{"formula": "S", "sg": "P3121", "xc": "HSE", "calculated minimum direct band gap [eV]": 3.138}
{"formula": "tungsten disulfide", "case": "2D sheet, in-plane strain: -2%, biaxial", "xc": "revPBE", "remark": "without LO-TO splitting", "top zone-centre optical mode [cm-1]": 432}
{"formula": "GeSi5W3", "sg": "No. 42", "case": "under uniaxial strain of -3% in the [001] direction", "xc": "WC", "strain-induced change in total energy [meV per atom]": 19.87, "uniaxial normal stress (compression negative) [GPa]": -16.31}
{"formula": "2H-LiNbS2", "case": "under uniaxial strain of -2.4% in the [11-20] direction", "xc": "CHGNet 0.3.0 (machine-learned potential)", "remark": "without LO-TO splitting", "top zone-centre optical mode [cm-1]": 319}
{"formula": "paraelectric lithium niobate", "sg": "No. 167", "experimental value": "LiNbO3 (R3c): shear modulus = 68 GPa, Young's modulus = 170 GPa", "xc": "SevenNet-0 (machine-learned potential)", "G_H [GPa]": 72.73, "isotropic Young's modulus in the Voigt–Reuss–Hill (VRH) scheme [GPa]": 183.2, "elastic stiffness c11 [GPa]": 231.9, "elastic stiffness c12 [GPa]": 65.24, "elastic stiffness c13 [GPa]": 85.35, "elastic stiffness c33 [GPa]": 206.7}
{"formula": "Mo3NbS8", "sg": "No. 25", "case": "applied [100]–[001] shear of +4.5%", "xc": "GFN1-xTB (tight binding)", "remark": "doubtful: it relaxed to a cell whose proportions differ from the given one's by over 8%", "mean density of states in a window of roughly ±0.4 eV centred on E_F [states/eV per atom]": 0.313, "strain-induced change in total energy [meV per atom]": 5.548, "shear stress τ [GPa]": 2.283}
{"formula": "alpha-magnesium", "case": "under 2 GPa", "experimental value": "Mg (P63/mmc) at ambient pressure: volume = 23.79 Å³/atom (diffraction)", "xc": "r²SCAN", "V/N [Å³ per atom]": 21}
{"formula": "AsGaInN", "sg": "No. 6", "case": "+1% biaxial strain parallel to (001)", "xc": "MACE-MPA-0 (machine-learned potential)", "strain-induced change in total energy [meV per atom]": 1.480, "average of the two in-plane principal stresses (tension taken as positive) [GPa]": 1.216}
{"formula": "cubic PbHfO3", "sg": "Pm-3m", "case": "started as Pm-3m", "experimental value": "PbHfO3 (Pbam): volume = 14.12 Å³/atom (diffraction)", "xc": "MACE-MPA-0 (machine-learned potential)", "V/N [Å³ per atom]": 14}
{"formula": "Cl6CsGe2K", "sg": "No. 123", "xc": "HSE06@PBE", "calculated minimum direct band gap [eV]": 1.152}
{"formula": "cubic spinel cadmium indate", "xc": "GGA-PBE", "remark": "doubtful", "Voigt-Reuss-Hill Poisson ratio ν_VRH": 0.343, "isotropic aggregate V_P [km/s]": 5.287}
{"formula": "Hg2Mg3S4Se", "sg": "No. 160", "case": "(0001) in-plane biaxial strain of +2%, no out-of-plane cell relaxation", "xc": "GGA-PBEsol", "remark": "doubtful: the gap is so narrow that the bands may be inverted", "hole effective mass m_h* harmonically averaged over directions [m0]": 0.159}
{"formula": "BiSbTe3", "sg": "No. 160", "xc": "PBE+D3(BJ)", "V/N [Å³ per atom]": 33}
{"formula": "villiaumite (sodium fluoride)", "case": "under 9 GPa", "experimental value": "NaF (Fm-3m) at ambient pressure: band gap = 11.5 eV (approximate value)", "xc": "r²SCAN+rVV10", "calculated minimum direct band gap [eV]": 8.126}
{"formula": "barium aluminum niobate", "sg": "No. 123", "xc": "GGA-PBE", "calculated band gap [eV]": 0.4}
{"formula": "CaMnPb2", "sg": "No. 119", "case": "-1% biaxial strain parallel to (001)", "xc": "SevenNet-l3i5 (machine-learned potential)", "V/N [Å³ per atom]": 27}
{"formula": "InO3P", "sg": "No. 160", "xc": "rev-vdW-DF2", "B_0 [GPa]": 86}
{"formula": "Hf2CoPt3Si4", "sg": "C222", "case": "on the lattice of Hf2CoNi3Si4", "xc": "LDA", "remark": "doubtful: the smearing may have much effect on the result", "magnetic moment [μB per atom]": 0.0}
{"formula": "copper gallium oxide", "sg": "No. 160", "experimental value": "CuGaO2 (R-3m): volume = 11.32 Å³/atom (diffraction)", "xc": "LDA", "V/N [Å³ per atom]": 12}
{"formula": "GaSbZn6", "sg": "No. 187", "xc": "GGA-PBE", "V/N [Å³ per atom]": 18}
{"formula": "Al6As3NP2", "sg": "No. 156", "xc": "r²SCAN", "cell length a [Å]": 3.827, "c-axis length [Å]": 18.75, "calculated density [g/cm3]": 3.230, "average distance from each atom to its closest neighbor [Å]": 2.278}
{"formula": "Co2NiPd", "sg": "No. 65", "xc": "r²SCAN", "magnetic moment [μB per atom]": 1.2}
{"formula": "MoNbSi6W", "sg": "No. 42", "xc": "PET-MAD-S 1.6 (machine-learned potential)", "V/N [Å³ per atom]": 14}
{"formula": "sodium peroxide", "sg": "No. 221", "xc": "PBEsol+D3(BJ)", "mean density of states in a window of roughly ±0.4 eV centred on E_F [states/eV per atom]": 1.099}
{"formula": "beta-N2SZr2", "case": "applied [1-100]–[11-20] shear of +0.75%", "xc": "r²SCAN", "static k value": 22}
{"formula": "zirconium diselenide", "case": "2D sheet", "xc": "GGA-PBE", "lowest zone-center optical phonon frequency (negative if imaginary) [cm-1]": 95.19}
{"formula": "CdZnTe2", "sg": "Cm", "case": "-3% biaxial strain in the (001) plane", "xc": "GGA-PBEsol", "hole effective mass m_h* harmonically averaged over directions [m0]": 0.206, "strain-induced change in total energy [meV per atom]": 12.25, "average of the two in-plane principal stresses (tension taken as positive) [GPa]": -2.082}
{"formula": "AlO6Pr2Ti", "sg": "No. 148", "case": "under uniaxial strain of -0.5% in the [0001] direction", "xc": "SevenNet-l3i5 (machine-learned potential)", "V/N [Å³ per atom]": 12}
{"formula": "Ag9Sn5", "sg": "P3m1", "xc": "vdW-DF-C09", "enthalpy of formation [eV per atom]": 0.1}
{"formula": "CrHfN4Ti2", "sg": "No. 10", "case": "+0.8% biaxial strain parallel to (001)", "xc": "LDA", "magnetic moment [μB per atom]": 0.1}
{"formula": "W5Mo2N7", "sg": "P-6m2", "xc": "LDA", "mean density of states in a window of roughly ±0.4 eV centred on E_F [states/eV per atom]": 0.517}
{"formula": "AgCuSnBi", "sg": "P3m1", "xc": "WC", "mean density of states in a window of roughly ±0.2 eV centred on E_F [states/eV per atom]": 0.391, "mean Fermi speed [10⁵ m/s]": 8.439}